Simulation summary

Compound  Space group  System  Functional  Remark  Result  experiment
ZrW2O8  P213  on the r2SCAN structure  DD-RSH-CAM with spin-orbit coupling  -  theoretical direct band gap 7.22 eV  band gap 4.0 eV
zinc-blende ZnS  -  -  HSE06+D3  -  G$_{iso}$ 34.9 GPa; polycrystalline Young's modulus E 91.7 GPa; isotropic Poisson ratio ν 0.314; single-crystal elastic constant C11 110 GPa; single-crystal elastic constant C12 68.2 GPa; single-crystal elastic constant C13 68.2 GPa  shear modulus 31.5 GPa (sphalerite, 298 K, isotropic average), Young's modulus 74.5 GPa (Cleartran grade), Poisson's ratio 0.31 (sphalerite), C11 98.1 GPa (zinc blende), C12 65.34 GPa (β, single crystal)
rock-salt magnesium sulfide  -  -  rev-vdW-DF2  without LO-TO splitting  maximum zone-center phonon frequency (no LO-TO splitting) 234 cm-1  highest zone-centre phonon 240 cm⁻¹ (infrared spectroscopy)
hcp terbium  P6$_{3}$/mmc  -  MS2  -  a-axis length 3.572 Å; unit cell dimension c 5.576 Å  a = 3.606, c = 5.697 Å (α, 298 K)
3C-SiC  F-43m  -  HSEsol  -  static dielectric constant ε$_{0}$ 9.6  static permittivity 9.6 (3C)
hcp hafnium  P6$_{3}$/mmc  -  PBE0  -  θ$_{Debye}$ 286 K  Debye temperature 252.15 K
orthorhombic antimony selenide  -  -  revPBE  it relaxed far from the starting structure  formation energy per atom -0.24 eV per atom  formation enthalpy -127 kJ/mol (orthorhombic)
rock-salt ytterbium monosulfide  Fm$\bar{3}$m  -  OFR2  the same as its TO mode, since it is a metal in this method  ω$_{LO}$(Γ) 237 cm-1  zone-centre LO phonon 276 cm⁻¹ (77 K, IR)
Ba$_{3}$GeS$_{5}$  Pnma  -  AM05  -  a-axis length 11.970 Å; unit-cell parameter b 9.524 Å; unit cell dimension c 8.588 Å  a = 12.053, b = 9.55, c = 8.598 Å (296 K, diffraction, on the paper's own axes)
rutile zinc fluoride  -  -  optB88-vdW  -  cell volume per atom 11.9 Å³ per atom  volume 11.56 Å³/atom (diffraction)
stibnite-type bismuth sulfide  -  -  r2SCAN0  -  theoretical direct band gap 2.98 eV  Bi2S3 (Pnma): smallest direct gap 1.7 eV (electrodeposited film)
spinel FeCr2S4  Fd-3m  -  B3LYP  -  cell volume per atom 18.8 Å³ per atom  volume 17.83 Å³/atom (diffraction)